DFT (r2SCAN) predicts that La4NiPt3Si4 (C2) (at 1 GPa) has an average DOS within approximately ±0.4 eV of the Fermi level of 0.634 states/eV per atom.
WC gives Ir2SbAsSe2 (P21) an average electron effective mass of 0.39 m_e.
modified Tersoff (force field) predicts that elemental silicon (Ia3̄, no. 206) (biaxial ε_∥ = +1%, (111) plane) has an average volume per atom of 18.2 Å^3/atom. Experiment gives unstrained Si (Ia-3) a volume of 18.26 Å³/atom (diffraction).
DFT (r2SCAN) gives α-ThSi2-type lanthanum digermanide a softest optical mode frequency at q = 0 (negative if unstable) of 59.47 1/cm.
DFT (r2SCAN) gives Ta₂VFe₃ (R3̄m, no. 166) (remark: doubtful) an average volume per atom of 13.8 Å^3/atom.
hybrid DFT (HSE06) gives Ag₂GeS₂Te (Imm2, no. 44) (fixed Ag₂SnS₂Te cell) a calculated E_g^dir of 0.811 eV.
DFT (PBEsol) gives Sr₂AgCuAs₂ (P6̄m2, no. 187) a bulk modulus B_0 of 59 GPa.
HSE06+D3(BJ) gives V2S5 (P21/m) (-0.5% biaxial strain in the (001) plane) a calculated E_g^dir of 0.472 eV, a strain energy of 0.400 meV atom⁻¹ and a ⟨σ_∥⟩ (tension positive) of -0.655 GPa.